{"formula": "simple cubic Sb", "xc": "PBEsol+D3(BJ)", "remark": "doubtful", "average DOS within approximately ±0.2 eV of the Fermi level [states/eV per atom]": 0.472}
{"formula": "KBiHf2Se6", "sg": "P4/mmm", "xc": "r²SCAN", "remark": "doubtful", "average DOS within approximately ±0.2 eV of the Fermi level [states/eV per atom]": 0.050}
{"formula": "CrB-type YSi", "xc": "GGA-PBE", "average DOS within approximately ±0.2 eV of the Fermi level [states/eV per atom]": 0.535, "⟨vF⟩ [10⁵ m/s]": 4.317}
{"formula": "W2PtNi", "sg": "C2/m", "xc": "GGA-PBE", "average DOS within approximately ±0.2 eV of the Fermi level [states/eV per atom]": 0.882, "⟨vF⟩ [10⁵ m/s]": 4.427}
{"formula": "In4GaNSb4", "sg": "Cm", "xc": "r²SCAN", "average DOS within approximately ±0.2 eV of the Fermi level [states/eV per atom]": 0.082}
{"formula": "BaZrTe6", "sg": "Amm2", "case": "-3% biaxial strain in the (001) plane", "xc": "GGA-PBE", "average DOS within approximately ±0.2 eV of the Fermi level [states/eV per atom]": 0.330}
{"formula": "Hf3NiSi4", "sg": "Pm", "case": "+2.25% (010) biaxial strain, out-of-plane dimension fixed", "xc": "GGA-PBE", "average DOS within approximately ±0.2 eV of the Fermi level [states/eV per atom]": 0.533}
{"formula": "Ni", "xc": "GGA-PBE", "average DOS within approximately ±0.2 eV of the Fermi level [states/eV per atom]": 1.682, "⟨vF⟩ [10⁵ m/s]": 2.784, "spin polarization around the Fermi energy [%]": -79.31, "Hill-averaged shear modulus GH [GPa]": 92.98, "VRH Young's modulus [GPa]": 240.8, "c11 [GPa]": 271.6, "expt.": "shear modulus 80 GPa, Young's modulus 200 GPa (fcc, 298 K), C11 246.5 GPa (single crystal, 293 K, adiabatic)"}
{"formula": "Ni3Sn2Sb2", "sg": "C2/m", "case": "under biaxial strain of +2% in the (001) plane", "xc": "GGA-PBE", "average DOS within approximately ±0.2 eV of the Fermi level [states/eV per atom]": 0.469, "ΔE vs. the undeformed cell [meV per atom]": 6.839, "average in-plane stress (σxx + σyy)/2 (tensile > 0) [GPa]": 2.801}
{"formula": "HoOs2Sn2", "sg": "I4/mmm", "xc": "GGA-PBEsol", "average DOS within approximately ±0.2 eV of the Fermi level [states/eV per atom]": 1.486, "spin polarization around the Fermi energy [%]": -46.43, "maximum atom-resolved spin moment [Bohr magnetons]": 3.491}
{"formula": "KFeSe2", "sg": "C2/c", "case": "under biaxial strain of -3% in the (001) plane", "xc": "GGA-PBE", "remark": "not the ground state", "average DOS within approximately ±0.2 eV of the Fermi level [states/eV per atom]": 0.436, "spin polarization around the Fermi energy [%]": 41.61, "maximum atom-resolved spin moment [Bohr magnetons]": 2.437, "ΔE vs. the undeformed cell [meV per atom]": 5.932, "average in-plane stress (σxx + σyy)/2 (tensile > 0) [GPa]": -1.144, "expt.": "unstrained KFeSe2 (C2/c): ordered moment 3 μB (for Fe, give or take 0.2)"}
{"formula": "Hf2CS2", "sg": "I4/mmm", "xc": "LDA (VWN)", "remark": "doubtful", "average DOS within approximately ±0.2 eV of the Fermi level [states/eV per atom]": 0.076}